Calculated properties

1. β-GaSe [P63/mmc], sheet, 3 layers: PBE0@PBE computed smallest direct gap 2.662 eV; vs experimental value: bulk GaSe (P63/mmc): smallest direct gap = 1.97 eV (powder, diffuse reflectance)
2. monoclinic Mg₂Cd₂ZnHgTe₆ [#5], substitutional In on the Cd site (site 2 of 2), In doping level: 25%: r²SCAN lattice constant a 6.486 Å, lattice constant b 19.40 Å, lattice constant c 6.502 Å, mean distance from the doped site to its 4 nearest neighbours 2.941 Å, change in volume per atom 1.493 %
3. orthorhombic ordered TiSi₀.₇₅Ge₀.₂₅ [#69], substitutional Al on the Si site (next to 4 Si and 8 Ti), Al doping level: 16.7%: PBE density of states within about 0.4 eV of the Fermi level 0.627 states/eV per atom
4. Ga2AlAs3 [Imm2], (010) surface, 6.0 Å film: MS2 ionization energy 5.47 eV
5. MoSTe, sheet: HSE06 (remark: doubtful) electron affinity 3.26 eV
6. tetragonal Ba₄Sn₂TiRuO₁₂ [#139]: MACE-MPA-0 (machine-learned potential) bulk modulus 142 GPa
7. hexagonal HfTaN₂ [#187], (112̄0) surface plane, 7.6 Å thick: PBE density of states within about 0.2 eV of the Fermi level 0.541 states/eV per atom
8. cubic KSc₃VP₄ [#215]: LDA lattice constant a 6.133 Å